SnHg₃S₄ [P4̄3m] by DFT (PBEsol) → calculated Eg 0.27 eV
ζ-dimanganese nitride by optB88-vdW → net spin moment 1.35 μ_B/atom
Sc₆CN₂ [C2/m] by MACE-MPA-0 (machine-learned potential) → isotropic shear modulus μ (Hill approximation) 60.40 GPa, E_Hill 149.0 GPa, VRH Poisson's ratio 0.233, longitudinal acoustic velocity (polycrystalline average) 7.087 km/s, transverse acoustic velocity vT in polycrystalline form 4.181 km/s, θD from the mean sound velocity 541.3 K
Cu₂TiSe₂Te [Imm2] by DFT (PBEsol) → formation energy per atom -0.40 eV/atom
U₂RhIn₈ [P4/mmm] by r2SCAN meta-GGA (remark: not the ground state; doubtful: it includes the strain energy of another functional's geometry) → formation energy per atom -0.35 eV/atom
K2Sn4SeS7 [P1], +1% biaxial strain in the (010) plane by PET-OMAD-S (machine-learned potential) → strain energy 0.775 meV/atom, average in-plane stress (tensile positive) 0.414 GPa
ordered BeZnS₀.₅Te₁.₅ [R3m], [112̄0], [0001] shear strain component = +3.38% by revM11 → calculated direct gap Eg,dir 6.821 eV
Ga4NAs2P [R3m], at 5 GPa by mBEEF → volume 18.3 Å3/atom
LiNi5 [R32] by DFT-LDA → mean density of states in a window of roughly ±0.2 eV centred on EF 1.600 states/eV per atom, spin polarization near the Fermi level -75.04 %, largest on-site spin moment 0.617 μ_B
Ni₅Cu₃In₄ [P3m1], under an applied pressure of 12 GPa by r2SCAN meta-GGA → volume 13.0 Å3/atom
C₁₀H₆Br₆N₂O₂ [P1̄] by r2SCAN+D3(BJ) (remark: doubtful) → mh* (harmonic average over directions) 2.511 m_0
Y₄Co₃Pt [P4/mmm] by DFT (PBEsol) → volume 18.6 Å3/atom
IrPtGe₂Si₂ [R3̄m] by TPSS (remark: doubtful: it includes the strain energy of another functional's geometry) → formation energy per atom -0.31 eV/atom
NpNi₂Ge₂ [P4/mmm], +1.5% [001] uniaxial strain by HSE06 hybrid DFT → calculated Eg 0.00 eV
Ba₂ZnSeO₆ [R3̄m] by DFT (PBEsol) → formation energy per atom -1.92 eV/atom
MnFe₂Co₄Pt₂ [P3m1], ε_biax = +2% in the (0001) plane by r2SCAN meta-GGA → calculated Eg 0.00 eV
TiPtGe [P4/nmm], +2.25% biaxial strain in the (001) plane by DFT (PBEsol) → volume 18.6 Å3/atom
Ca₃ZrTi₂O₉ [P3̄m1] by TASK → conduction-band effective mass 0.71 m_0
ZrIr₆Al [P4/mmm] by r2SCAN meta-GGA → cell parameter a 3.920 Å, cell parameter along the c axis 7.697 Å, theoretical density 17.85 g cm⁻³, average nearest-neighbor distance 2.711 Å, minimum first-shell distance around Ir 2.690 Å, longest Ir–neighbour distance in the first coordination sphere 2.804 Å
Zr2PtNi3In2 [P-4m2] by r2SCAN meta-GGA → calculated Eg 0.00 eV
Cu₃Ni₃Cd₂ [Pmmm], constrained to the Pt₃Ni₃Cd₂ lattice by DFT (PBEsol) → bulk modulus B 86 GPa
C₁₂H₇NO₃ [P1̄], under an applied pressure of 3 GPa by r2SCAN+D3(BJ) → volume 8.4 Å3/atom; vs measured: C12H7NO3 (P-1) at ambient pressure: volume = 10.20 Å³/atom (293 K, diffraction)
Ca3ScNSb2 [Immm], +0.5% uniaxial strain along [010] by DFT (PBEsol) → mean density of states in a window of roughly ±0.2 eV centred on EF 0.038 states/eV per atom, strain energy 0.207 meV/atom, longitudinal stress in uniaxial tension (+) or compression (−) 0.621 GPa
Mg3Hg2Se5 [I-4m2] by r2SCAN meta-GGA → volume 27.5 Å3/atom